Computed values

Within GGA-PBEsol, hexagonal FeTaGe (P6₃mc) is found to have a volume of 14.2 Å³ per atom.

monoclinic ordered MgGeP₁.₅Sb₀.₅ (C2) was studied in r²SCAN, where its volume equals 24.0 Å³ per atom.

Within r²SCAN, tetragonal CoBa₂N₂ (I4/mmm) (remark: doubtful) is found to have a volume of 22.0 Å³ per atom.

Within PET-OMat-S (machine-learned potential), tetragonal Ga₂V₃ (P4/mbm) is found to have a volume of 14.4 Å³ per atom.

When Ni2Zr (Fd-3m) is measured, the volume is 13.84 Å³/atom (diffraction). tetragonal Ni₂Zr (I4/mmm) was studied in EAM (force field) (remark: doubtful: it relaxed to a cell whose proportions differ from the given one's by over 8%), where its volume equals 13.8 Å³ per atom.

Within SevenNet-0 (machine-learned potential), monoclinic RhRuCa₂O₆ (C2/m) is found to have a volume of 11.5 Å³ per atom.

Measurements on SnZnCu2Se4 (I-42m) find a volume of 22.93 Å³/atom (diffraction). monoclinic SnZnCu₂Se₄ (C2) was studied in mBEEF, where its volume equals 23.4 Å³ per atom.

Within PET-MAD-S 1.6 (machine-learned potential), orthorhombic ScYSb₂ (Pmmn) is found to have a volume of 27.7 Å³ per atom.

Within SevenNet-l3i5 (machine-learned potential), monoclinic Zr₂Hf₂C₂SO (P2/m) is found to have a volume of 14.0 Å³ per atom.

orthorhombic Bi₃Au₈In₄Sb (Fmm2) was studied in BEEF-vdW, where its volume equals 25.9 Å³ per atom.

orthorhombic Mo₂WGe₄Si₂ (Fmm2) was studied in r²SCAN, where its volume equals 14.5 Å³ per atom.

rhombohedral GaIrCaBa (R3m) was studied in GGA-PBEsol, where its volume equals 31.3 Å³ per atom.

monoclinic Ni₆Pd₂Fe (C2/m) was studied in PET-OMat-S (machine-learned potential), where its volume equals 12.0 Å³ per atom.

Within r²SCAN, HfTiTe2 (P-62m) is found to have a volume of 22.5 Å³ per atom.

rhombohedral ordered K₀.₅Na₀.₅SrBr₃ (R3) was studied in PBEsol+D3, where its volume equals 33.9 Å³ per atom.

Within GGA-PBEsol, orthorhombic SnZnSc (Pnma) is found to have a volume of 19.6 Å³ per atom.

monoclinic HfSc₅N₄ (C2/m) was studied in GGA-PBEsol, where its volume equals 13.7 Å³ per atom.

Within r²SCAN, tetragonal GaB₄As₄Sb (I4̄) is found to have a volume of 16.1 Å³ per atom.

Within r2SCAN+D3(BJ), Ba2MgH6 (P-3m1) is found to have a volume of 13.8 Å³ per atom.

tetragonal ordered Pb₂Zn₀.₅Cd₀.₅SnTe₄ (I4/mmm) was studied in GGA-PBEsol, where its volume equals 30.9 Å³ per atom.

Within r²SCAN, monoclinic InCd₂NaS₄ (Cm) is found to have a volume of 25.9 Å³ per atom.

Within EAM (force field), tetragonal ordered TiMo₀.₅W₀.₅Co₃Pt₃ (I4̄2m) is found to have a volume of 14.0 Å³ per atom.

Within r2SCAN+rVV10+SOC, monoclinic ordered MoS₀.₅Te₀.₇₅Se₀.₇₅ (Pm) is found to have a volume of 21.7 Å³ per atom.

In experiments on FeKCl4 (P21), the volume is 29.37 Å³/atom (293 K, diffraction). Within GGA-PBEsol, monoclinic FeKCl₄ (P2₁/c) is found to have a volume of 29.0 Å³ per atom.

Sc4TiO4Se4 (C2/m) was studied in MACE-MPA-0 (machine-learned potential), where its volume equals 16.8 Å³ per atom.

orthorhombic Pd₆Sc₃Lu₂Y (Immm) was studied in GGA-PBEsol, where its volume equals 18.7 Å³ per atom.

Within MACE-MPA-0 (machine-learned potential), tetragonal Cu₅Pt₄ (I4/mmm) is found to have a volume of 13.8 Å³ per atom.

In the lab, AuRbBr4 (P21/c) shows a volume of 33.87 Å³/atom (diffraction). monoclinic AuRbBr₄ (P2₁/c) was studied in GGA-PBEsol, where its volume equals 33.2 Å³ per atom.

orthorhombic Zr₆N₂O (Pnnm) was studied in GGA-PBEsol, where its volume equals 15.7 Å³ per atom.

Mg4La2PtCu (Amm2) was studied in GGA-PBEsol, where its volume equals 22.7 Å³ per atom.

Rb3SF (Pm-3m) was studied in r²SCAN, where its volume equals 29.9 Å³ per atom.

Ca2Ag3In2 (C2/m) was studied in r²SCAN, where its volume equals 24.1 Å³ per atom.